W2TeSe3, sheet
functional: GGA-PBEsol
remark: without LO-TO splitting
ω_max(Γ): 295 1/cm

GaB2N2Sb (space group Cm)
functional: GGA-PBEsol
formation energy: -0.43 eV per atom

ordered Mg0.5Hg0.5S (space group No. 160), -1.6% uniaxial strain along [11-20]
functional: LDA
lattice parameter a: 4.072 Å
c-axis length: 19.65 Å
crystal density: 5.166 g/cm3
average nearest-neighbor distance: 2.447 Å
minimum distance from S to its nearest neighbors: 2.425 Å
largest S–ligand distance in the first coordination shell: 2.519 Å

SnO2 (space group No. 136), on the lattice of TiO2
functional: GGA-PBE
calculated energy gap: 2.61 eV
measured: unstrained SnO2 (P42/mnm): band gap 3.6 eV (bulk)

sinoite (Si2N2O), -2.4% biaxial strain in the (001) plane
functional: GGA-PBEsol
cell volume per atom: 11.5 Å3/atom
measured: unstrained Si2N2O (Cmc21): volume 11.81 Å³/atom (diffraction)

MoS2, sheet, on the lattice of MoSe2
functional: HSE
electron affinity χ: 4.91 eV

NiCo5Ru2 (space group No. 123)
functional: GGA-PBEsol
formation energy: 0.12 eV per atom

Fe3SO6 (space group No. 146)
functional: rSCAN
DOS near EF (about ±0.2 eV): 0.545 states/eV per atom
spin polarization ratio near the Fermi energy: -78.14 %
max. atomic spin moment ms: 3.832 Bohr magnetons

ordered Sc0.25In0.25Al0.5N (space group No. 82)
functional: MACE-MPA-0 (machine-learned potential)
C44: 108.5 GPa
Poisson's ratio (Hill): 0.310
longitudinal wave speed cL in a polycrystal: 7.452 km/s
shear sound speed (polycrystalline): 3.907 km/s
θD from the mean sound velocity: 558.2 K

TiAl2BaO6 (space group No. 155)
functional: r²SCAN
average electron effective mass: 1.08 mₑ

SnRuSr2O6 (space group No. 12), +2% biaxial strain in the (100) plane
functional: SCAN
net magnetization: 0.20 μB/atom

ordered Ba0.5Sr0.5Cd2As2 (space group No. 164), at 0.5 GPa
functional: GGA-PBE
cell volume per atom: 27.1 Å3/atom

WSSe, two-dimensional (2D) nanosheet, +4% uniaxial strain along a shortest lattice vector
functional: PET-OMat-S+D3(BJ) (machine-learned potential)
elastic strain energy: 16.43 meV/atom
uniaxial stress (tension positive): 4.223 N/m

LuMn2Sb2 (space group P-3m1)
functional: PET-OMat-S (machine-learned potential)
C11: 85.49 GPa
C12: 58.82 GPa
C13: 10.41 GPa
C33: 47.72 GPa
C44: 0.10 GPa

LiNO3 (space group No. 167), +1.5% uniaxial strain along [11-20]
functional: PET-MAD-S 1.6 (machine-learned potential)
cell volume per atom: 9.6 Å3/atom

Bi2Br3I3, sheet
functional: HSE06@PBE
calculated direct band gap: 3.581 eV